Calculated properties

LAK run on MgPbSeTe (R3m, no. 160), neutral Se antisite on the Pb site, cell size N_atoms = 28 finished: calculated widest gap near the Fermi level = 0.867 eV, calculated gap between filled and empty levels = 0.867 eV
DFT (LDA) run on Ga2GeSiO7 (Cm, no. 8), (010) surface plane, 12.2 Å thick layer finished: calculated smallest direct gap = 1.969 eV
DFT-PBEsol run on CoCuSi4 (R-3m, no. 166), (11-20) surface plane, 5.8 Å thick layer finished: work function = 5.00 eV
DFT-PBEsol run on HfTiO4 (Pmn21), (100) surface, 5.9 Å film finished: calculated smallest direct gap = 4.069 eV
MACE-MPA-0 (machine-learned potential) run on Ge2N2O (Cmc21, no. 36) finished: volume = 14.2 Å³/atom; vs observed: volume = 13.68 Å³/atom (diffraction)
DFT-PBE run on GaSb (gallium antimonide), (110) slab, slab thickness of about 9 Å finished: electron affinity = 4.03 eV
DFT-PBE run on AlAs (aluminum arsenide) finished: volume = 23.5 Å³/atom; vs observed: volume = 22.67 Å³/atom (diffraction)
rev-vdW-DF2 run on Ni2SbTe2 (P63/mmc, no. 194) finished: density of states within about 0.4 eV of the Fermi level = 0.540 states/eV per atom
HSE06@PBE run on HfZr3O8 (Pmm2), neutral O vacancy (site 5 of 6), 24-atom cell finished: calculated widest gap near the Fermi level = 3.470 eV, calculated gap between filled and empty levels = 1.965 eV
DFT-PBEsol run on Ge5SSe2Te2 (Cm), (010) surface, 6.0 Å film (remark: doubtful: the cell's symmetry or starting geometry may have kept it from a lower structure) finished: calculated band gap = 0.54 eV
DFT-PBEsol run on ScInN2 (P3m1, no. 156), (11-20) surface plane, 8.9 Å thick layer finished: ionization energy = 4.61 eV
DFT-PBEsol run on rhombohedral tungsten disulphide, 2D form, 1L nanosheet finished: ionization energy = 5.74 eV; vs observed: WS2 (R3m): ionisation energy = 5.74 eV (film, 1 layer)
PET-OMAD-S+D3(BJ) (machine-learned potential) run on Si2SeS3 (Cm, no. 8) finished: volume = 22.9 Å³/atom
DFT-PBE run on Ge (germanium) (R-3m, no. 166), Ga at a substitutional site, doped with 3.12% gallium and biaxially strained by +1.6% in the (111) plane finished: lattice constant a = 4.141 Å, lattice constant c = 9.941 Å, mean distance from the doped site to its 4 nearest neighbours = 2.502 Å, change in volume per atom = 0.134 %
revPBE run on InGa2P2Sb (P3m1, no. 156), (11-20) surface plane, 6.1 Å thick layer (remark: doubtful: it includes the strain energy of another functional's geometry) finished: surface energy = 0.31 J/m2
DFT (LDA) run on Sr2SeS (P4/mmm, no. 123) finished: mean electron mass = 0.37 m_e
DFT-PBE run on In3Ga3P2Sb4 (P2, no. 3), neutral In antisite on the P site (site 2 of 2), cell size N_atoms = 24 finished: mean outward shift of the defect site's first shell of neighbours = 0.163 Å, largest shift of a host atom = 0.274 Å
DFT-PBE run on Sn3S3TeSe2, 2D form (remark: doubtful) finished: electron affinity = 5.56 eV
DFT-PBE run on NiZn, (110) film, about 8 Å thick, with Pt for the outermost Zn finished: mean distance to the nearest neighbour = 2.502 Å, height between the outermost atoms = 5.877 Å, distance from a replaced site to the nearest atom of the rest of the film = 2.528 Å
PET-OMat-S (machine-learned potential) run on LaYNb2O8 (C2, no. 5), neutral interstitial Cu, 24-atom supercell, elemental reference states finished: defect formation energy = 3.12 eV
DFT-PBE run on B20 nickel monosilicide (P213, no. 198), (110) surface plane, 9.5 Å thick layer (remark: doubtful: it includes the strain energy of another functional's geometry) finished: surface energy = 0.89 J/m2
DFT-PBEsol run on ScIn4GaN6 (C2/m, no. 12) finished: lattice constant a = 16.71 Å, lattice constant b = 3.221 Å, lattice constant c = 5.599 Å
DFT-PBE run on CrSi2-type niobium digermanide, (0001) surface plane, 4.5 Å thick layer finished: surface energy = 1.58 J/m2
HSE06@PBE run on SrHBr (strontium hydride bromide) (P4/nmm, no. 129), (100) surface plane, 10.5 Å thick layer finished: calculated band gap = 4.68 eV
revTPSS run on ScTe (scandium monotelluride) (P63/mmc, no. 194) finished: density of states within about 0.4 eV of the Fermi level = 0.612 states/eV per atom
PET-OMat-S (machine-learned potential) run on HfTiB2 (Pmn21) finished: volume = 11.9 Å³/atom
DFT-PBE run on Mg3GaAlO6 (R3m), Cl substituting for O (site 4 of 6), 1 in 24 finished: lattice constant a = 3.285 Å, lattice constant c = 41.14 Å, mean distance from the doped site to its 3 nearest neighbours = 2.215 Å, change in volume per atom = 4.298 %
DFT-HSE06 run on LaScSi2O7 (C2, no. 5), N on the O site (site 3 of 4), x_N = 14.3% finished: calculated gap between filled and empty levels = 2.755 eV, net spin moment of the cell = 1 μB, largest spin moment on one atom = 0.571 μB
rev-vdW-DF2 run on CoCrS2Br2 (Pmm2) finished: net moment = 0.50 μB/atom
DFT-PBE run on C11b tungsten disilicide, As on the Si site, x_As = 10% finished: lattice constant a = 3.246 Å, lattice constant c = 7.928 Å, mean distance from the doped site to its 10 nearest neighbours = 2.679 Å, change in volume per atom = 1.789 %
DFT (LDA) run on BiSb3S3Te3 (Cm, no. 8), 2D form, 1L nanosheet finished: mean electron mass = 0.13 m_e
DFT (LDA) run on ZrS2 (P-3m1), sheet, 5 layers finished: cleavage energy = 0.22 J/m2